Calculated properties

| crystal | symmetry | method | result | experiment |
|---|---|---|---|---|
| rock-salt NaH | - | DFT-PBE | volume 14.1 Å³/atom | volume 14.53 Å³/atom (diffraction) |
| Zr2CS MAX phase | - | DFT-PBE | bulk modulus 167 GPa | bulk modulus 186 GPa (MAX phase) |
| PbSnBr4 | Pmn21 | hybrid DFT (HSE06) | calculated least direct gap 3.64 eV | - |
| Ga6Pt7Sc4 | R3m | DFT (r2SCAN) | density 11.16 g/cm³; energy above competing phases 95 meV/atom; cohesive energy 5.29 eV/atom; states at Fermi level 0.47 per eV per atom | - |